Simulation summary

CdGe2I6 (space group P-3m1), (0001) biaxial strain, ε = +2%; rev-vdW-DF2; atomic volume 36.8 Å3/atom
MnCoPdNi (space group Pmm2); PBEsol; atomic volume 12.2 Å3/atom
YScPb (space group I4/mmm), (001) biaxial strain, ε = -1.5%; PBE; atomic volume 26.9 Å3/atom
Y2Sc2AlInN6 (space group P2/m); PET-OMAD-S+D3(BJ) (machine-learned potential); atomic volume 11.8 Å3/atom
Pb2HfTiO6 (space group R3m); PBEsol; atomic volume 13.2 Å3/atom
NiAs-type ScTe, (0001) biaxial strain, ε = +1%; PET-OMat-S (machine-learned potential); atomic volume 26.2 Å3/atom
Hf2ZrWC4 (space group C2/m), (100) biaxial strain, ε = -1%; PBEsol; atomic volume 11.6 Å3/atom
zinc-blende GaAs (space group F-43m); r²SCAN; atomic volume 22.7 Å3/atom; vs experiment: volume = 22.59 Å³/atom (diffraction)